ordered Hf0.5Zr0.5S2 in P-3m1, uniaxial [1-100] strain of -4.5% / PBEsol / computed band-gap energy 0.3 eV
La4O12Ti3 in R-3 / PW91 / computed band-gap energy 3.0 eV; vs measured: optical gap = 3.9 eV (at an unstated temperature, from a diffuse-reflectance Tauc plot, on a powder)
CuO in Cmce / rev-vdW-DF2 / density of states within about 0.4 eV of the Fermi energy 0.793 states/eV per atom
GePbSeTe in R3m / SCAN / computed min. direct gap 0.557 eV
CdMgS3Zn in P3m1 / MACE-MPA-0 (machine-learned potential) / G_VRH 21.51 GPa / E_Hill 58.64 GPa / c11 99.41 GPa / c12 64.57 GPa / c13 46.83 GPa / c33 129.0 GPa
AlGeIn in P6_3/mmc / PBEsol / density of states within about 0.2 eV of the Fermi energy 0.450 states/eV per atom
BaCd2P2 in P-3m1, biaxially strained by -0.8% in the (0001) plane / CHGNet 0.3.0 (machine-learned potential) / mean atomic volume 26 Å^3/atom
Cl2Mn, two-dimensional (2D) nanosheet / PBE / magnetic moment per atom 1.7 μB per atom
AgCs3O in P6_3/mmc, biaxially strained by -1% in the (10-10) plane / PBEsol (remark: without LO-TO splitting) / highest Γ-point phonon frequency 320 cm-1
Ge2SbScTe5 in P3m1 / LDA (remark: doubtful: it includes the strain energy of another functional's geometry) / E_f -0.4 eV atom⁻¹
W3MoSe8 in Pmm2, +3% biaxial strain in the (010) plane / PBE+D3(BJ) / hole effective mass mh* harmonically averaged over directions 0.739 m_0 / strain energy per atom 23.71 meV per atom / half-trace of the in-plane stress tensor (compression negative) 6.169 GPa
CdMnTe2 in Cm, uniaxial [100] strain of +3% / PBE+U / largest local magnetic moment (spin contribution) 4.524 Bohr magnetons
hexagonal La2O2S, biaxially strained by -0.75% in the (0001) plane / PBE / mean atomic volume 20 Å^3/atom; vs measured: unstrained La2O2S (P-3m1): volume = 19.70 Å³/atom (diffraction)
SeTeZr in P6_3mc / r2SCAN+D3(BJ) / crystal density 5.783 g/cc / mean nearest-neighbour distance 2.774 Å / cell length a 3.807 Å / c 13.63 Å / ⟨d⟩ from the Zr site to its 6 NNs 2.814 Å
ordered Ta0.5Nb0.5N in Pmm2, Pmm2 ordered phase, 33% dissimilar pairs / PET-MAD-S 1.6 (machine-learned potential) / relative energy taking the Pmm2 atomic ordering with 17% unlike-species pairs as zero -4.307 meV per atom
MgO in P42/mnm, -1% uniaxial strain along [001] / LAK / hole effective mass mh* harmonically averaged over directions 2.117 m_0 / strain energy per atom 0.636 meV per atom / longitudinal stress in uniaxial tension (+) or compression (−) -1.503 GPa
ordered Mg2Ge0.5Si0.5O4 in P3m1, uniaxial [0001] strain of -0.8% / rev-vdW-DF2 / hole effective mass mh* harmonically averaged over directions 2.722 m_0
Hf2N6TaZr3 in P3m1, biaxially strained by -1.5% in the (0001) plane / PBE / mean atomic volume 11 Å^3/atom
Cr in Im-3m / PBE (remark: doubtful) / bulk modulus 260 GPa; vs measured: bulk modulus = 160 GPa (298 K)
Ga2NiO4 in R3m, uniaxial [0001] strain of +0.75% / PBE / mean atomic volume 11 Å^3/atom
Cr4MgO8 in F-43m / LDA (remark: doubtful: it includes the strain energy of another functional's geometry) / E_f -2.2 eV atom⁻¹
AlAs3Ga6Sb4 in R3m / PET-OMat-S (machine-learned potential) / E_f -0.2 eV atom⁻¹
CaHfO2S in P4/mmm, pressurized to 3 GPa / GW (G₀W₀@PBEsol) / computed min. direct gap 4.282 eV
ordered W0.5Mo0.5 in Imma, uniaxial [010] strain of +1.2% / PET-MAD-S 1.6 (machine-learned potential) / strain energy per atom 1.917 meV per atom / longitudinal stress in uniaxial tension (+) or compression (−) 3.227 GPa